Q: What does DFT-r2SCAN give for RbKCa2F6 (Fm-3m, cubic)?
A: The volume is 18 Å³ per atom.

Task: estimate the PET-OMAD-S+D3(BJ) (machine-learned potential) result for InGaO3 (R-3, rhombohedral) (+1.2% (0001) biaxial strain).
Answer: volume 11 Å³ per atom
As measured, unstrained InGaO3 (P63/mmc) has a volume of 11.42 Å³/atom (diffraction).